Simulation summary

MgMn2Cr2O8 [C2/m]
functional: r2SCAN
net magnetic moment μ: 0.00 μB per atom

Fe2Mo2O5F3 [Amm2]
functional: r2SCAN+U
formation energy: -2.13 eV atom⁻¹

Re2MnNiSi2 [Cmcm], no spin
functional: r2SCAN
formation energy: -0.21 eV atom⁻¹

BaSr2F6 [I4/mmm]
functional: PBE0
formation energy: -4.08 eV atom⁻¹

BaP2N4 [P6_322]
functional: PBE
formation energy: -0.77 eV atom⁻¹

IrBe2 [I4/mmm]
functional: r2SCAN
ρ_calc: 11.58 g cm⁻³
formation energy with respect to competing phases: 46 meV/atom
cohesive energy (E_coh): 5.47 eV atom⁻¹
Fermi-level density of states: 0.19 per eV per atom

B2SO6 [I-42d]
functional: PBE0
calculated band gap E_g: 9.41 eV

Sr4Zn3F14 [P-62m]
functional: a Pourbaix diagram (r2SCAN, with tabulated energies of ions and oxides)
peak dissolved plus gaseous atom fraction on an O- and H-free basis for 5 ≤ pH ≤ 9 and 0.6 ≤ E ≤ 1 V: 100 %
volume of solid oxygen-containing products normalised to the starting compound's volume, at its greatest Pourbaix instability between pH 5 and 9 and between 0.6 and 1 V: 0.3
highest energy above the Pourbaix hull in the window pH 5 to 9, 0.6 V to 1 V: 0.26 eV atom⁻¹
decimal logarithm of the peak solubility in mol/kg for 5 ≤ pH ≤ 9 and 0.6 V ≤ E ≤ 1 V: 0.00

YMoB4 [Cmmm]
functional: r2SCAN
average volume per atom: 10.6 Å^3/atom
experimental value: YMoB4 (Pbam): volume = 10.51 Å³/atom (diffraction)

TiSi2O6 [I4/mmm]
functional: r2SCAN
average volume per atom: 22.6 Å^3/atom

ZnBe2N2 [I-4m2]
functional: HSE06
calculated band gap E_g: 2.86 eV

calcite-type InBO3 [R-3c]
functional: r2SCANh
average volume per atom: 10.4 Å^3/atom
experimental value: volume = 10.36 Å³/atom (296 K, diffraction)

Eu3SbN [Pm-3m]
functional: r2SCAN
elastic shear modulus: 40.2 GPa
Young's modulus: 98 GPa

SrCrF4 [I4/mcm]
functional: r2SCAN+U fit to orders, mean field
mean-field T_C from exchange constants fitted to the energies of magnetic configurations: 8 K

MgTaO2N [P-1]
functional: HSE06
calculated minimum direct band gap: 4.43 eV
ρ_calc: 7.41 g cm⁻³
formation energy with respect to competing phases: 79 meV/atom

Na5CoO4F2 [P-1]
functional: r2SCAN
formation energy: -1.88 eV atom⁻¹

Bi2Hf5S13 [R-3m]
functional: r2SCAN+rVV10
formation energy: -1.42 eV atom⁻¹

Fe2SbO6 [P2_1]
functional: r2SCAN
formation energy: -1.52 eV atom⁻¹

ScFeCo [Imma]
functional: PBE
average volume per atom: 14.1 Å^3/atom

WOF3 [Immm]
functional: r2SCAN+rVV10
net magnetic moment μ: 0.13 μB per atom

Sc3PbC [Pm-3m]
functional: PBE
ρ_calc: 6.20 g cm⁻³
formation energy with respect to competing phases: -202 meV/atom
cohesive energy (E_coh): 5.32 eV atom⁻¹
Fermi-level density of states: 0.54 per eV per atom

LiGaGe [F-43m]
functional: PBE
ρ_calc: 4.52 g cm⁻³
cohesive energy (E_coh): 2.94 eV atom⁻¹
Fermi-level density of states: 0.02 per eV per atom
experimental value: LiGaGe (hexagonal, P63mc): density = 4.84 g/cm³ (from lattice constants)

SnVF5 [Ima2]
functional: r2SCAN+U
maximum on-site magnetic moment: 1.54 μ_B
net magnetization: 0.00 T
energy by which FM order is favored over the best competing order: -2 meV per magnetic atom

AcF3 [P6_3/mmc]
functional: r2SCAN+rVV10
formation energy: -4.61 eV atom⁻¹